MACE-MPA-0+D3(BJ) (machine-learned potential) predicts that In4TeSe2S [P3m1] has a bulk modulus of 25 GPa.

MACE-MPA-0+D3(BJ) (machine-learned potential) gives BaCaTi2O6 [P4mm] a bulk modulus of 126 GPa.

PET-MAD-S 1.6 (machine-learned potential) gives ZrHf$_{4}$N$_{5}$ [R$\bar{3}$m] a bulk modulus of 224 GPa.

PET-MAD-S 1.6 (machine-learned potential) gives In5P4As [Imm2] a bulk modulus of 63 GPa.

DFT-r2SCAN predicts that SrGa2 [P6/mmm] has a bulk modulus of 48 GPa.

In the lab, SnSe (alpha-SnSe, GeS type, orthorhombic Pnma) shows a bulk modulus of 31.1 GPa (synchrotron powder XRD in DAC). DFT-PBE gives rock-salt SnSe [Fm-3m] a bulk modulus of 49 GPa.

DFT-r2SCAN gives WO [Pm$\bar{3}$m] a bulk modulus of 326 GPa.

When Te (P3221) is measured, the bulk modulus is 19 GPa. AM05 predicts that trigonal Te has a bulk modulus of 31 GPa.

DFT-PBEsol gives In$_{3}$P$_{2}$Sb [I$\bar{4}$m2] (at the lattice parameters of In$_{3}$As$_{2}$Sb) a bulk modulus of 40 GPa.

DFT-PBEsol gives SrCuO2 [P4/mmm] (on the lattice of CaCuO2) a bulk modulus of 197 GPa.

CHGNet 0.3.0 (machine-learned potential) gives W$_{2}$SnO$_{8}$ [Cmmm] a bulk modulus of 236 GPa.

PET-MAD-S 1.6 (machine-learned potential) predicts that Pb$_{7}$C$_{3}$Ge$_{4}$ [R3m] has a bulk modulus of 54 GPa.

In experiments on InCuSe2 (I-42d) at ambient pressure, the bulk modulus is 72 GPa (X-ray diffraction in a diamond anvil cell). DFT (LDA) predicts that CuAu-type InCuSe$_{2}$ (under 2 GPa) has a bulk modulus of 78 GPa.

DFT-r2SCAN predicts that InSc$_{2}$N$_{3}$ [P$\bar{3}$m1] has a bulk modulus of 205 GPa.

In experiments on Co2Hf (Fd-3m), the bulk modulus is 167 GPa. CHGNet 0.3.0 (machine-learned potential) predicts that Co$_{2}$Hf [Fd$\bar{3}$m] has a bulk modulus of 169 GPa.

Experiment gives Mg (P63/mmc) a bulk modulus of 35.6 GPa (experimental value quoted from the AIP Handbook). DFT-PBE gives Mg [C2/m] a bulk modulus of 37 GPa.

DFT-PBE predicts that RhPd$_{3}$ [Pm$\bar{3}$m] has a bulk modulus of 188 GPa.

DFT-PBE gives Hf$_{2}$PbSrO$_{6}$ [P4/mmm] a bulk modulus of 162 GPa.

MACE-MPA-0 (machine-learned potential) predicts that As$_{2}$AlNP$_{2}$ [P3m1] (remark: doubtful: it relaxed to a cell whose proportions differ from the given one's by over 8%) has a bulk modulus of 41 GPa.

DFT-r2SCAN predicts that GeTiO4 [Cmmm] has a bulk modulus of 241 GPa.

GFN1-xTB (tight binding) gives In$_{4}$AsP$_{3}$ [Cc] a bulk modulus of 64 GPa.

DFT-PBE gives Sc$_{2}$CuInO$_{4}$ [P$\bar{6}$m2] a bulk modulus of 121 GPa.

MACE-MPA-0 (machine-learned potential) predicts that NbCaO$_{2}$S [P4/mmm] (at the lattice parameters of SrNbO$_{2}$S) has a bulk modulus of 115 GPa.

PET-OMat-S (machine-learned potential) gives Ni$_{4}$Pd$_{3}$Ge$_{4}$Si [I4mm] a bulk modulus of 143 GPa.